PuSn3 (Pm-3m): calculated and measured properties

Density
- calculated, r2SCAN: 9.77 g/cm³
- measured: 9.96 g/cm³ (AuCu3 type, X-ray density)

Volume
- calculated, r2SCAN: 25.5 Å³/atom
- measured: 24.81 Å³/atom (diffraction)